First-principles data

crystal, space group, case, method, remark, result, experiment
MgCdIn4O8, #216, on the lattice of MgCdGa4O8, rSCAN, -, calculated band gap 2.72 eV, -
Pd, #225, -, DFT (PBEsol), -, D(EF) 2.431 states/eV per atom; Fermi-surface average of vF 2.672 10⁵ m/s; Voigt–Reuss–Hill shear modulus 52.05 GPa; modulus of elasticity (Hill average) 143.9 GPa; elastic stiffness coefficient c11 243.5 GPa; elastic stiffness coefficient c12 184.6 GPa, "shear modulus = 43 GPa (polycrystal, coarse-grained, fully dense), Young's modulus = 123 GPa (fcc), C11 = 227 GPa (single crystal), C12 = 176 GPa (fcc, 298 K)"
SnCuO2, #99, -, optB88-vdW, -, DOS within ~0.2 eV of EF 0.447 states/eV per atom; Fermi-surface average of vF 3.245 10⁵ m/s, -
AlB5As6, #38, -, rev-vdW-DF2, -, V/N 19.7 A^3/atom, -
tausonite (SrTiO3), -, at 16 GPa, DFT (r2SCAN), -, V/N 11.2 A^3/atom, SrTiO3 (Pm-3m) at ambient pressure: volume = 11.85 Å³/atom (diffraction)
CdBrI, -, "two-dimensional structure, +0.8% biaxial strain in its plane", WC, doubtful, E_vac − E_VBM 6.50 eV, -
TiTa8AlC6, P-6m2, +2.4% biaxial strain in the (0001) plane, MACE-MPA-0 (machine-learned potential), -, V/N 13.2 A^3/atom, -
In3P2As, #21, -, DFT (PBE), -, V/N 27.3 A^3/atom, -
PbSrSn2O6, #123, -, DFT (PBE), -, bulk elastic modulus 144 GPa, -
KAlTi2O6, P4/mmm, -, DFT (PBE), -, mass per unit volume 3.727 g/cc; mean distance to the closest neighbouring atom 2.052 Å; cell parameter a 3.905 Å; lattice parameter c 7.531 Å; mean bond length between the Al site and its 12 nearest neighbours 2.568 Å, -
Sn3GeO8, Pmmm, -, MACE-MPA-0 (machine-learned potential), -, formation energy from the elements -1.77 eV atom⁻¹, -
LaScO3, #11, -, PW91, doubtful: it includes the strain energy of another functional's geometry, formation energy from the elements -3.60 eV atom⁻¹, -
SnHfSi2O8, #65, on the lattice of SnGeSi2O8, MACE-MPA-0 (machine-learned potential), without LO-TO splitting, top zone-centre optical mode 926 cm⁻¹, -
A15 Nb3Sn, -, -, revPBE, "doubtful: the average over energy may be far from the value at the Fermi level itself, and can even change the other way", DOS within ~0.2 eV of EF 1.483 states/eV per atom, -
HgTl2Te4, I-4, -, PET-OMAD-S (machine-learned potential), -, elastic stiffness coefficient c44 17.38 GPa; Poisson's ratio from the Hill-averaged bulk and shear moduli 0.282; vL (polycrystal) 2.332 km s⁻¹; shear sound speed (polycrystalline) 1.286 km s⁻¹; elastic Debye temperature θD 130.6 K, -
InSbSeTe2, -, "two-dimensional structure, on the lattice of BiSbSeTe2", DFT (PBEsol), -, lowest optical-branch frequency at the BZ center (negative for an imaginary mode) 18.99 cm⁻¹, -